Task: estimate the r²SCAN result for the (100) surface of PoGa2Se4 in I4/m (3.8 Å film).
Answer: average nearest-neighbor distance 2.485 Å, vertical distance between the film's topmost and bottommost nuclei 2.478 Å and shortest interatomic distance 2.400 Å

Q: What does PBEsol give for PtCu3La2Ge4 in P-4m2, no. 115?
A: The N(E) within ~0.4 eV of EF is 0.425 states/eV per atom.

Q: What does r²SCAN give for Hg substituting for Al (11-fold site) in Fe5Al8 in I-43m (1 in 16)?
A: The N(E) within ~0.4 eV of EF is 0.405 states/eV per atom, the spin polarisation in the vicinity of the Fermi level is -44.79 %, the total spin moment per cell is 17.42 μ_B and the maximum site-projected spin moment is 2.348 μ_B.

Q: What does r2SCAN+SOC give for the (110) surface of RuIr3 in P4/mmm (7.6 Å film)?
A: The computed energy band gap is 0.0 eV.

Task: estimate the PET-OMat-S (machine-learned potential) result for Ga4Al2PBi5 in R3, no. 146.
Answer: atomic volume 31 A^3/atom

Task: estimate the AM05 result for Si substituting for C in Ti3AuC in Pm-3m (1 in 8).
Answer: N(E) within ~0.4 eV of EF 0.828 states/eV per atom

Task: estimate the HSE06 result for a neutral S antisite on the Pb site (site 2 of 3) in Cd3Pb3S5Se in P1, no. 1 (24-atom supercell).
Answer: computed largest gap near EF 1.870 eV and computed energy gap between occupied and unoccupied states 1.870 eV

Q: What does PBEsol give for Al4NiRu3 in I4/mmm, no. 139?
A: The lattice parameter a is 4.163 Å and the unit-cell edge length c is 11.84 Å.

Task: estimate the MACE-MPA-0 (machine-learned potential) result for MoNb2Zr in P4/mmm, no. 123.
Answer: atomic volume 19 A^3/atom

Task: estimate the HSE06 result for V3B3C in Cmcm, no. 63.
Answer: N(E) within ~0.4 eV of EF 0.299 states/eV per atom

Task: estimate the OFR2 result for a neutral Au vacancy in Ca3Au2AgIn3 in P31m (27-atom cell, from the pure elements) (remark: doubtful: it includes the strain energy of another functional's geometry).
Answer: E_form 1.6 eV

Q: What does r²SCAN give for AuBa2Sb(110) surface in Fm-3m, no. 225 (d_slab = 8.6 Å)?
A: The surface energy σ is 0.5 J/m^2.

Q: What does HSE06 give for the (001) surface of PtCu in I41/amd (20.9 Å film) (remark: doubtful: it includes the strain energy of another functional's geometry)?
A: The surface energy σ is 1.9 J/m^2.

Q: What does HSE06 give for Mo2GeSi3(110) surface in P4mm, no. 99 (d_slab = 9.1 Å) (remark: doubtful: it includes the strain energy of another functional's geometry)?
A: The surface energy σ is 2.3 J/m^2.

Q: What does HSE06 give for BiCuS2 in Fdd2, no. 43?
A: The atomic volume is 22 A^3/atom.
Experimentally, BiCuS2 (Pnma) has a volume of 21.81 Å³/atom (diffraction).

Q: What does MS0 give for a Cu-on-Zn substitution in ZnIr3V2 in P4/mmm, no. 123 (1 in every 4 substituted)?
A: The N(E) within ~0.4 eV of EF is 0.816 states/eV per atom.

Q: What does SevenNet-l3i5 (machine-learned potential) give for NiBaSi in P4/nmm, no. 129?
A: The E_form is -0.5 eV atom⁻¹.

Q: What does r2SCAN+SOC give for an Al-on-Ge substitution in Pd5YCaGe2 in P4/mmm, no. 123 (1 in every 8 substituted)?
A: The N(E) within ~0.4 eV of EF is 0.461 states/eV per atom.

Q: What does PBEsol give for the neutral O interstitial in Si7CGe6 in R3, no. 146 (28-atom cell, chemical potentials of the pure elements)?
A: The E_form is -2.2 eV.

Task: estimate the PBEsol result for a (0001)-oriented film of Pd3Hf (approximately 12 Å thick).
Answer: N(E) within ~0.2 eV of EF 0.249 states/eV per atom

Task: estimate the MACE-MPA-0 (machine-learned potential) result for Cd4Zn2SeS3Te2 in Cm.
Answer: speed of sound (shear waves, polycrystal) 1.675 km/s and ΘD (elastic) 184.1 K

Task: estimate the r2SCAN+D3(BJ) result for Be7MgC4 in P-43m, no. 215.
Answer: E_form -0.1 eV atom⁻¹

Task: estimate the AM05 result for a Pb-on-Sn substitution in Sn2AlLa9 in P4/mmm, no. 123 (1 in every 4 substituted).
Answer: N(E) within ~0.4 eV of EF 1.233 states/eV per atom

Task: estimate the PBEsol result for a Sb-on-S substitution in Na2KPO3S in Cm, no. 8 (1 in every 4 substituted).
Answer: computed largest gap near EF 2.271 eV and computed energy gap between occupied and unoccupied states 0.148 eV

Q: What does r2SCAN+SOC give for Pt2Al in Pnma (remark: doubtful: it includes the strain energy of another functional's geometry)?
A: The E_form is -0.9 eV atom⁻¹.
When Pt2Al (Pmma) is measured, the formation enthalpy is -0.9121 eV/atom (quoted from the de Boer 1988 and Pretorius 1991 compilations).

Task: estimate the r2SCAN+D3(BJ) result for the (101) surface of CaCu4Zn4 in I4/m (11.4 Å film).
Answer: computed energy band gap 0.0 eV

Q: What does r²SCAN give for Zn3CdS2Te2(11-20) surface in P3m1, no. 156 (d_slab = 10.3 Å)?
A: The VBM depth below vacuum is 5.6 eV.

Q: What does HISS give for Sr3BaSb2O(100) surface in I4mm, no. 107 (d_slab = 9.9 Å)?
A: The VBM depth below vacuum is 2.8 eV.

Q: What does r2SCAN+D3(BJ) give for TiHf2Te6 in C2/m, no. 12?
A: The E_form is -0.9 eV atom⁻¹.

Q: What does HISS give for ZnNiCaSr(11-20) surface in R3m, no. 160 (d_slab = 4.2 Å) (remark: doubtful: it includes the strain energy of another functional's geometry)?
A: The surface energy σ is 0.6 J/m^2.

Task: estimate the HSE06 result for AgScFr2Cl6 in Fm-3m, no. 225.
Answer: E_form -1.9 eV atom⁻¹

Task: estimate the HSE06+D3(BJ) result for a neutral S vacancy (next to 3 Ti) in HfTiS4 in P21/m (36-atom cell) (remark: doubtful: the moment doesn't fit the electron count, so bands are partly filled on this k-mesh).
Answer: computed largest gap near EF 0.691 eV, computed energy gap between occupied and unoccupied states 0.000 eV, total spin moment per cell 0.733 μ_B and maximum site-projected spin moment 0.604 μ_B